First-principles data

Compound	Symmetry	System	Method	Remark	Result	observed
ilmenite NiTiO3	-	under uniaxial strain of -2% in the [0001] direction	rigid-ion Morse (force field)	-	energy relative to the unstrained cell 3.368 meV/atom; uniaxial stress, positive in tension -5.195 GPa	-
Hf3ZrC2S2	P-6m2	P-6m2 order with 20% unlike pairs	DFT-PBEsol	-	energy of formation -1.47 eV per atom	-
trigonal Mo6PtNi2	P-3m1, #164	-	HISS	-	density of states within about 0.2 eV of the Fermi level 0.715 states/eV per atom	-
zinc-blende MgSe	-	(001)-plane biaxial strain: -3%	hybrid DFT (HSE06)	-	calculated band gap 3.65 eV	unstrained MgSe (zinc blende, F-43m): band gap = 4.05 eV (300 K)
hexagonal SnHBr3	P6_3, #173	-	MACE-MPA-0+D3(BJ) (machine-learned potential)	without LO-TO splitting	top optical phonon 1938 cm⁻¹	-
tetragonal Be2Cd3SSe4	I-4m2, #119	-	DFT-PBEsol	-	bulk modulus 63 GPa	-
W4Cr9	R-3m	-1.6% biaxial strain in the (0001) plane	hybrid DFT (HSE06)	-	density of states within about 0.4 eV of the Fermi level 0.664 states/eV per atom; energy relative to the unstrained cell 11.98 meV/atom; mean in-plane stress, positive in tension -10.15 GPa	-
tetragonal Mn8Ge	I4/mmm, #139	-	DFT (r2SCAN)	-	lattice constant a 7.450 Å; lattice constant c 3.512 Å; density 8.725 g/cm³; mean distance to the nearest neighbour 2.357 Å	-
hexagonal ZrS2	P6_3mc, #186	(0001)-plane biaxial strain: +0.5%	HSE06+D3	-	volume 23.7 Å³ per atom	-
orthorhombic FeMnSb2O8	Cmmm, #65	-	DFT (r2SCAN)	-	density 5.947 g/cm³; mean distance to the nearest neighbour 1.975 Å; lattice constant a 6.455 Å; lattice constant b 6.865 Å; lattice constant c 6.078 Å; mean distance from the Fe site to its 6 nearest neighbours 2.028 Å	-
trigonal PtCo4Pd	P3m1, #156	-	EAM (force field)	-	bulk modulus 203 GPa	-
monoclinic Ba2PbZr3O9	C2, #5	-	DFT (r2SCAN)	doubtful	hole mass (harmonic mean over directions) 1.460 m_e	-
monoclinic LaBiH2I4	C2/m, #12	-	HSE06+D3(BJ)	doubtful: it includes the strain energy of another functional's geometry	energy of formation -1.03 eV per atom	-
trigonal LaMnSbO6	P312, #149	-	PBEsol+SOC	-	net moment 0.33 μB per atom	-
hexagonal BaAlBO3F2	P6_3/m, #176	-	hybrid DFT (HSE06)	-	calculated smallest direct gap 8.447 eV	BaAlBO3F2 (P-62c): optical gap = 7.52 eV (UV absorption edge)
Cd6STe5	C2/m	-	MACE-MPA-0 (machine-learned potential)	-	shear modulus (Hill average) 11.69 GPa; Young's modulus (Hill average) 30.23 GPa; Poisson's ratio (Hill average) 0.293; longitudinal speed of sound in a polycrystal 2.482 km/s; transverse speed of sound in a polycrystal 1.343 km/s; elastic Debye temperature 145.7 K	-
orthorhombic ordered In0.5Ga0.25Al0.25N	Amm2, #38	under uniaxial strain of -1% in the [100] direction	PET-OMat-S+D3(BJ) (machine-learned potential)	-	energy relative to the unstrained cell 0.876 meV/atom; uniaxial stress, positive in tension -2.155 GPa	-
rhombohedral KMg4Sb3	R-3m, #166	-	DFT (r2SCAN)	-	volume 30.5 Å³ per atom	-
monoclinic LaSnHfAs3	P2_1/m, #11	-	DFT (r2SCAN)	-	energy of formation -0.94 eV per atom	-
rhombohedral Mn2Fe3Co3	R-3m, #166	-	DFT-PBEsol	doubtful	volume 10.2 Å³ per atom	-
orthorhombic Ta11W	Cmmm, #65	ε_biax = +4.5% in the (001) plane, all other strains zero	BEEF-vdW	-	density of states within about 0.4 eV of the Fermi level 1.359 states/eV per atom	-
orthorhombic Mg5Cu3	Cmmm, #65	-	MACE-MPA-0 (machine-learned potential)	-	energy of formation -0.03 eV per atom	-
tetragonal V2Ir	I4/mmm, #139	-	hybrid DFT (HSE06)	-	density of states within about 0.2 eV of the Fermi level 0.828 states/eV per atom; mean Fermi velocity 4.332 10⁵ m/s	-
tetragonal Ag2CuAl	P4/mmm, #123	-	PET-OMat-S (machine-learned potential)	-	shear modulus (Hill average) 25.71 GPa; Young's modulus (Hill average) 70.99 GPa; elastic constant C11 111.8 GPa; elastic constant C12 90.84 GPa; elastic constant C13 94.76 GPa; elastic constant C33 109.0 GPa	-
epsilon-Au3In	-	[010]–[100] shear strain: +0.75%	PET-MAD-S 1.6 (machine-learned potential)	-	energy relative to the unstrained cell 0.088 meV/atom; shear stress 0.180 GPa	-
tetragonal TiCu2Zn	P4/mmm, #123	-	MACE-MPA-0 (machine-learned potential)	doubtful: it relaxed to a cell whose proportions differ from the given one's by over 8%	lowest optical phonon at the zone centre (negative if imaginary) 111.5 cm⁻¹	-
hexagonal TiPt7	P-6m2, #187	-	EAM (force field)	-	lowest optical phonon at the zone centre (negative if imaginary) 61.66 cm⁻¹	-
orthorhombic Zr2Si2CGe3	Cmm2, #35	-	DFT (LDA)	doubtful: it includes the strain energy of another functional's geometry	energy of formation 0.09 eV per atom	-
monoclinic Cd3Zn4SSe6	Cm, #8	-	BLYP	-	mean electron mass 0.09 electron masses	-
monoclinic MnCo2Pt5Ni2	P2/m, #10	-	DFT-PBEsol	-	density of states within about 0.2 eV of the Fermi level 1.056 states/eV per atom; spin polarisation near the Fermi level -40.38 %; shear modulus (Hill average) 108.8 GPa; Young's modulus (Hill average) 282.9 GPa; largest spin moment on one atom 3.500 μB; Poisson's ratio (Hill average) 0.300	-
Fe2Mn3Pd4	C2/m	-	DFT-PBEsol	not the ground state	net moment 1.99 μB per atom	-
monoclinic Ba2LaNbO6	C2/m, #12	under uniaxial strain of +3% in the [010] direction	DFT-PBEsol	-	volume 16.0 Å³ per atom	unstrained Ba2LaNbO6 (C2/m): volume = 16.10 Å³/atom (diffraction)